Calculated properties

Compound; Symmetry; Case; expt.; Theory; Atomic volume [Å³ per atom]
Hg2Zn2STe3; Pm; at 2 GPa; -; Stillinger-Weber (force field); 27.4
2H-BaNiO3; -; +1.5% biaxial strain in the (10-10) plane; unstrained BaNiO3 (P63/mmc): volume 13.20 Å³/atom (diffraction); MACE-MPA-0 (machine-learned potential); 13.9
In2Al4N5As; Cm; -; -; HSE06 hybrid DFT; 13.6
GaAlTe3; R3c; -; -; DFT (PBEsol); 26.9
TiPtS2Se2; P3m1; -2% uniaxial strain along [1-100]; -; r2SCAN+D3(BJ); 20.5
BaAg2SiSe4; I-42m; -; -; PET-OMat-S+D3(BJ) (machine-learned potential); 25.6
Co3Si; Pm-3m; -; -; DFT (PBEsol); 10.1
TiMo5; C2/m; -; -; SOGGA11; 15.6